With SevenNet-l3i5 (machine-learned potential), we obtain for Cs$_2$AgBr in P4/mmm, No. 123 an elastic modulus C$_{44}$ of 4.41 GPa, a ν (Hill average) of 0.290, a longitudinal wave velocity of the polycrystalline aggregate of 2.214 km s⁻¹, a v$_t$ (polycrystal) of 1.204 km s⁻¹ and a Debye characteristic temperature from elastic data of 113.3 K. With MACE-MPA-0 (machine-learned potential), we obtain for Ba$_2$Bi$_2$O$_2$Se$_3$ in C2/m, No. 12 a G$_H$ of 19.56 GPa, an aggregate Young's modulus Y (VRH) of 49.80 GPa, a ν (Hill average) of 0.273, a longitudinal wave velocity of the polycrystalline aggregate of 3.126 km s⁻¹, a v$_t$ (polycrystal) of 1.747 km s⁻¹ and a Debye characteristic temperature from elastic data of 191.4 K. With SevenNet-0 (machine-learned potential), we obtain for HfMoGe in Pnma, No. 62 (-1% isotropic strain within the (010) plane) an E(ε) − E(0) of 0.933 meV/atom and an avg. in-plane stress (+ = tension) of -0.753 GPa. Calculations on Mg$_3$NCl$_2$I in Pm, No. 6 with r2SCAN+rVV10 (remark: doubtful) yield a directionally averaged hole effective mass (harmonic mean) of 0.743 mₑ. With PBEsol, we obtain for Pb4Zn2S3Se3 in P3m1 an average electron effective mass of 0.66 mₑ. Calculations on GaB2N2P in I-4m2 (-0.5% biaxial strain in the (110) plane) with SevenNet-0 (machine-learned potential) (remark: doubtful: it relaxed to a cell whose proportions differ from the given one's by over 8%) yield an E(ε) − E(0) of 0.331 meV/atom and an avg. in-plane stress (+ = tension) of -1.095 GPa. Calculations on Ag$_4$Pd$_2$GaAl in P$\bar{6}$m2, No. 187 with SevenNet-l3i5 (machine-learned potential) yield a ΔE$_f$ of -0.3 eV atom⁻¹. Calculations on VSnTaS6 in P3m1 with optPBE-vdW yield an average volume per atom of 21 Å³/atom. Calculations on ZrTiNi$_2$Ge$_4$ in P4mm, No. 99 with r2SCAN (remark: without LO-TO splitting) yield a highest optical phonon frequency at Γ of 272 cm⁻¹. With rev-vdW-DF2, we obtain for Na2TlTaSe4 in I-42m a directionally averaged hole effective mass (harmonic mean) of 0.687 mₑ. When Cu2ZnSnS4 (I-4) is measured, the highest zone-centre phonon is 352 cm⁻¹ (single crystal, polarised Raman scattering). With PBEsol, we obtain for Cu$_2$ZnSnS$_4$ (copper zinc tin sulphide) in I$\bar{4}$2m, No. 121 (remark: without LO-TO splitting) a highest optical phonon frequency at Γ of 343 cm⁻¹. Calculations on Ta2Nb2GeSi in P4mm (on the lattice of Ta2Zr2GeSi) with mBEEF yield a density of electronic states g(E) within roughly 0.2 eV on either side of the Fermi level of 0.516 states/eV per atom.